## calcium fluoride (Fm-3m, no. 225)
PBE0 results
remark: of the electrons alone, at long wavelengths
refractive index: 1.45
birefringence: 0.000
experimental value: refractive index = 1.4338 (polycrystal, at 589 nm, 297 K, hot-pressed, 99.998% dense, spectrometer); CaF2 (Fm-3m): size of the birefringence = 0.0025 (evaporated film, from columnar microstructure, optic axis normal to film)

## Mo10Ag6O33 (P-1, no. 2)
HSE06+D3 results
remark: of the electrons alone, at long wavelengths
refractive index: 2.07
birefringence: 0.131

## green phase CuTm2BaO5
PBEsol results
remark: of the electrons alone, at long wavelengths
refractive index: 2.66
birefringence: 0.673

## zirconium dioxide (P42/nmc, no. 137), on the r2SCAN structure
r²SCAN with independent particles and r²SCAN's gap, at long wavelengths results
refractive index: 2.26
birefringence: 0.117
experimental value: ZrO2 (baddeleyite, P21/c): size of the birefringence = 0.07 (single crystal, at 589 nm); ZrO2 (tetragonal, P42/nmc): refractive index = 2.05 (film, visible region, approximate)

## lithium gallium oxide (Pna21, no. 33)
HSEsol results
remark: of the electrons alone, at long wavelengths
refractive index: 1.73
birefringence: 0.0277
experimental value: refractive index = 1.7604 (single crystal, at 660 nm, greatest principal value)

## chlorargyrite (silver(I) chloride)
r²SCAN0 results
remark: of the electrons alone, at long wavelengths
refractive index: 1.98
birefringence: 0.000
experimental value: refractive index = 2.071 (at 589.3 nm)

## Co4Nb2O9 (P-3c1), on the r2SCAN+rVV10 structure
PBEsol+U results
remark: on the structure from r²SCAN+rVV10, of the electrons alone, at long wavelengths
refractive index: 2.51
birefringence: 0.112

## rock salt sodium iodide, on the r2SCAN+rVV10 structure
r²SCAN+rVV10 with independent particles and r²SCAN+rVV10's gap, at long wavelengths results
refractive index: 1.87
birefringence: 0.000
experimental value: refractive index = 1.7745 (at 589 nm, 298 K)